* hcp rhodium, at 4 GPa: DFT (PBEsol) volume per atom 13.4 Å^3/atom [experiment: Rh (Fm-3m) at ambient pressure: volume 13.75 Å³/atom (diffraction)]
* tetragonal Cd5S2Te3 (I-4m2): MACE-MPA-0 (machine-learned potential) Voigt–Reuss–Hill shear modulus 13.27 GPa, VRH-averaged elastic modulus E 35.87 GPa, elastic stiffness constant C11 63.34 GPa, elastic stiffness constant C12 22.23 GPa, elastic stiffness constant C13 35.43 GPa, elastic stiffness constant C33 48.82 GPa
* In7PAs6 (R3m), at 6 GPa: DFT (PBEsol) volume per atom 25.5 Å^3/atom
* CaZnGa2Si (Imm2): rSCAN density of states within about 0.2 eV of the Fermi energy 0.193 states/eV per atom
* orthorhombic PtSi (Pnma): OFR2 volume per atom 15.0 Å^3/atom [experiment: volume 14.79 Å³/atom (diffraction)]
* hexagonal W4AuSnC2 (P-6m2): HSE06 hybrid DFT heat of formation 0.30 eV per atom
* Ga5N3P2 (R-3m): HSE06 hybrid DFT volume per atom 12.0 Å^3/atom
* 4H-silicon carbide (P6_3mc): HSE06 hybrid DFT calculated minimum direct band gap 4.414 eV [experiment: SiC (3C, F-43m): smallest direct gap 6.0 eV (298 K)]
* TiO2 (C2/m): r²SCAN+D3(BJ)-ATM one-third of the trace of the high-frequency dielectric tensor 5.619, mean long-wavelength refractive index 2.370 [experiment: TiO2 (anatase, I41/amd): refractive index 2.554 (at 589 nm); TiO2 (rutile, P42/mnm): electronic permittivity 7 (single crystal, direction not clearly stated)]
* CaWSe2O2 (I41): M08-HX calculated band gap 3.44 eV
* tetragonal BaMg2P2 (I4/mmm): r2SCAN meta-GGA (remark: without LO-TO splitting) top zone-centre optical mode 352 1/cm
* cubic Ba2Sb (Fm-3m): rev-vdW-DF2 lowest Γ-point phonon frequency excluding acoustic modes (imaginary reported as negative) 77.23 1/cm